Calculated properties

formula & space group & case & functional & remark & result & expt. \\
\hline
hexagonal TiAg$_5$ & P$\bar{6}$2m, #189 & - & r²SCAN & - & energy of formation 0.09 eV/atom & - \\
Cs2Be2Br5Cl & Cm & - & optPBE-vdW & - & volume 33.0 Å³/atom & - \\
rhombohedral Ag$_6$TeO$_6$ & R$\bar{3}$, #148 & - & SevenNet-0 (machine-learned potential) & doubtful: it relaxed to a cell whose proportions differ from the given one's by over 8% & bulk modulus 44 GPa & - \\
VRuCoSi3 & R3m & -2% biaxial strain in the (0001) plane & r²SCAN & - & volume 13.6 Å³/atom & - \\
tetragonal ordered Ti$_3$Mo$_{0.5}$W$_{1.5}$Al & I4mm, #107 & - & BEEF-vdW & - & volume 16.2 Å³/atom & - \\
hexagonal Zn$_3$Ag$_3$Al$_2$ & P$\bar{6}$2m, #189 & - & PET-OMAD-S (machine-learned potential) & - & energy of formation 0.02 eV/atom & - \\
monoclinic Cd$_2$Sn$_2$As$_2$BiSb & C2, #5 & at 0.5 GPa & r²SCAN & - & longest distance from Sn to its first shell of neighbours 2.874 Å; change in volume -1.091 % & - \\
rhombohedral C$_5$Bi$_4$ & R3c, #161 & - & r2SCAN+D3(BJ) & without LO-TO splitting & top optical phonon 1029 cm-1 & - \\
trigonal KLiCdTe$_2$ & P3m1, #156 & - & GGA-PBEsol & - & hole mass (harmonic mean over directions) 0.385 m_e; shear modulus (Hill average) 12.86 GPa; Young's modulus (Hill average) 32.66 GPa; elastic constant C11 46.21 GPa; elastic constant C12 17.93 GPa & - \\
PtAgIn6 & P-6m2 & - & MS0 & - & theoretical band gap 0.00 eV & - \\
Zn5NiV4O16 & C2/m & - & MACE-MPA-0 (machine-learned potential) & - & volume 11.7 Å³/atom & - \\
rhombohedral Na$_2$ZnO$_2$ & R$\bar{3}$m, #166 & on the lattice of Na2NiO2 & vdW-DF-cx & - & density of states within about 0.2 eV of the Fermi level 0.611 states/eV per atom & - \\
cubic LaPt$_3$ & Pm$\bar{3}$m, #221 & - & r²SCAN & - & volume 18.7 Å³/atom & volume 16.91 Å³/atom (diffraction) \\
tetragonal Hf$_2$MoAu & P4/mmm, #123 & - & TPSS & - & theoretical band gap 0.00 eV & - \\
monoclinic Tl$_2$HSBr & P2$_1$/m, #11 & - & GGA-PBEsol & - & theoretical band gap 1.49 eV & - \\
tetragonal CoAg$_7$ & I4/mmm, #139 & - & MACE-MPA-0 (machine-learned potential) & not the ground state & volume 17.2 Å³/atom & - \\
InAlO3 & R-3 & - & TASK & - & mean electron mass 0.35 m_e & - \\
ScSeH & P-6m2 & - & PET-OMat-S (machine-learned potential) & - & energy of formation -1.24 eV/atom & - \\
Au2InGaTe4 & I-42m & - & OFR2 & - & theoretical band gap 0.00 eV & - \\
rhombohedral LaZnAsO & R$\bar{3}$m, #166 & - & GGA-PBEsol & - & elastic Debye temperature 330.6 K & - \\
tetragonal LiZn$_2$GaS$_4$ & I$\bar{4}$2m, #121 & at 15 GPa & r²SCAN & - & static permittivity 7.1 & - \\
orthorhombic InAl$_2$P$_2$As & Imm2, #44 & - & PET-OMAD-S (machine-learned potential) & - & bulk modulus 71 GPa & - \\
tetragonal ordered Rb$_{0.5}$Na$_{0.5}$MgBi & P4mm, #99 & - & r²SCAN & - & mean lattice thermal conductivity at 300 K 1.378 W/(m K); lattice thermal conductivity across the c axis at 300 K 1.886 W/(m K); lattice thermal conductivity along the c axis at 300 K 0.363 W/(m K); mean lattice thermal conductivity at 300 K with a single isotope of each element 1.391 W/(m K) & - \\
Ca6SiGeO2 & Fm-3m & - & HSE & - & volume 20.9 Å³/atom & - \\
cubic Rb$_2$HgSe & Fm$\bar{3}$m, #225 & on the lattice of Cs2HgSe & vdW-DF2 & - & theoretical smallest direct gap 1.599 eV & - \\
tetragonal In$_4$NP$_2$Sb & P$\bar{4}$m2, #115 & - & HSE & without LO-TO splitting & top optical phonon 392 cm-1 & - \\
tetragonal Pd$_3$Zn & I4/mmm, #139 & - & r²SCAN & - & lattice constant a 3.904 Å; lattice constant c 7.631 Å; density 10.98 g/cm³; mean distance to the nearest neighbour 2.729 Å & - \\
monoclinic PdSeO$_4$ & C2/c, #15 & +3.6% uniaxial strain along [100] & DD-RSH-CAM & - & theoretical band gap 5.43 eV & - \\
monoclinic Bi$_2$S$_2$Te & C2/m, #12 & -0.75% uniaxial strain along [100] & HSE06+D3(BJ) & - & volume 27.1 Å³/atom & - \\
monoclinic CuAgHgSnSe$_2$Te$_2$ & C2, #5 & +1.6% biaxial strain in the (010) plane & r²SCAN & - & longest distance from Sn to its first shell of neighbours 2.790 Å; strain normal to the (010) plane -2.291 % & - \\
monoclinic NbAsP & C2/m, #12 & +3.6% shear strain between [001] and [010] & HSE & - & theoretical band gap 0.00 eV & - \\
tetragonal AgGa$_4$AlTe$_8$ & P$\bar{4}$2m, #111 & - & GGA-PBEsol & - & bulk modulus 33 GPa & - \\